First-principles data

| Formula | Symmetry | System | Method | Remark | Highest optical phonon frequency at Γ [1/cm] | lab value |
|---|---|---|---|---|---|---|
| MgZn4S4Se | #160 | +2% biaxial strain in the (0001) plane | PBEsol | without LO-TO splitting | 375 | - |
| Nb3Cu | #65 | - | LDA | without LO-TO splitting | 240 | - |
| Cs2TeO4 (cesium tellurate) | #121 | on the lattice of Rb2TeO4 | PBEsol | without LO-TO splitting | 792 | - |
| Mn2CoZn | #99 | -1.5% biaxial strain in the (100) plane | PBEsol | doubtful; without LO-TO splitting | 275 | - |
| tetragonal Heusler Rh2FeSb | - | - | PBEsol | without LO-TO splitting | 218 | - |
| Cu2SnBr6 | #148 | at 4 GPa | HSE06+D3 | without LO-TO splitting | 227 | - |
| In2AlBAs4 | #38 | at 1 GPa | PBEsol | without LO-TO splitting | 536 | - |
| SrCaCdAsSb | #36 | +2% uniaxial strain along [100], other dimensions held | MACE-MPA-0 (machine-learned potential) | without LO-TO splitting | 195 | - |
| Ga5Al3TeSe7 | #156 | -1.5% biaxial strain in the (0001) plane | PET-OMat-S+D3(BJ) (machine-learned potential) | without LO-TO splitting | 456 | - |
| CsCaCO3F | #187 | - | PBEsol | without LO-TO splitting | 1459 | - |
| B2NP | P-4m2 | at 2 GPa | r2SCAN | without LO-TO splitting | 996 | - |
| Ba2Sb2O7 | #74 | on the lattice of Sr2Sb2O7 | MACE-MPA-0 (machine-learned potential) | without LO-TO splitting | 797 | - |
| Ca2Ir2GaSi | #99 | - | PET-MAD-S 1.6 (machine-learned potential) | without LO-TO splitting | 352 | - |
| HgZn2Te3 | #156 | - | PET-OMat-S (machine-learned potential) | without LO-TO splitting | 174 | - |
| NaCaP | #189 | - | PBEsol | without LO-TO splitting | 292 | - |
| Rb4CdP2 | #166 | - | r2SCAN | without LO-TO splitting | 341 | - |
| VNi8 | #139 | - | r2SCAN | without LO-TO splitting | 285 | - |
| TiPdGe | #194 | - | PET-OMAD-S (machine-learned potential) | without LO-TO splitting | 264 | - |
| BaMgAl3 | I-4m2 | +2% uniaxial strain along [100], other dimensions held | SevenNet-l3i5 (machine-learned potential) | without LO-TO splitting | 266 | - |
| CuAgIn2Se2Te2 | #1 | - | PET-OMat-S (machine-learned potential) | without LO-TO splitting | 186 | - |
| AgLiHgSiTe4 | #82 | - | Hartree-Fock+SOC | without LO-TO splitting | 390 | - |
| Eu2FeH6 | #225 | +1% biaxial strain in the (001) plane | MACE-MPA-0 (machine-learned potential) | without LO-TO splitting | 1607 | - |
| powellite (calcium molybdate) | - | +2% biaxial strain in the (001) plane, other dimensions held | r2SCAN | without LO-TO splitting | 885 | unstrained CaMoO4 (I41/a): highest zone-centre phonon 877 cm⁻¹ (Raman spectroscopy) |
| NbPt2 | Immm | +1% uniaxial strain along [010] | PBEsol | without LO-TO splitting | 196 | - |
| MoPd4 | #166 | - | MACE-MPA-0 (machine-learned potential) | without LO-TO splitting | 199 | - |
| ZrMo2N | #129 | on the lattice of ZrNb2N | r2SCAN | without LO-TO splitting | 477 | - |
| Y2PdAg | #38 | - | r2SCAN | without LO-TO splitting | 172 | - |
| diamond (carbon) | - | +1.12% shear strain between [001] and [110] | AIREBO (force field) | without LO-TO splitting | 1651 | unstrained C (diamond, Fd-3m): highest zone-centre phonon 1332 cm⁻¹ (single crystal, Raman) |
| InGaAlP3 | #156 | +1% biaxial strain in the (0001) plane | r2SCAN | without LO-TO splitting | 439 | - |
| Zr2AsP | #160 | - | MACE-MPA-0 (machine-learned potential) | without LO-TO splitting | 314 | - |
| SrMg2P2O8 | R-3 | on the lattice of BaMg2P2O8 | PBEsol | without LO-TO splitting | 1135 | - |
| Sc2RuCo | #225 | - | r2SCAN | without LO-TO splitting | 276 | - |